Computed values

compound & space group & case & theory & remark & result & measured \\
\hline
ErMnCo4 & F-43m & - & DFT (PBEsol) & without LO-TO splitting & highest zone-center phonon 348 cm-1 & - \\
SrNbNO$_{2}$ & Ima2 & - & GW (G0W0@r²SCAN) & - & calculated band gap 3.0 eV & SrNbNO2 (alloy, I4/mcm): band gap = 1.9 eV (optical absorption edge) \\
Ruddlesden-Popper Rb$_{3}$Cd$_{2}$Cl$_{7}$ & - & - & DFT (PBEsol) & without LO-TO splitting & highest zone-center phonon 244 cm-1 & - \\
CsKCd2SPo2 & Cm & +1.2% biaxial strain in the (001) plane & DFT (PBEsol) & without LO-TO splitting & highest zone-center phonon 305 cm-1 & - \\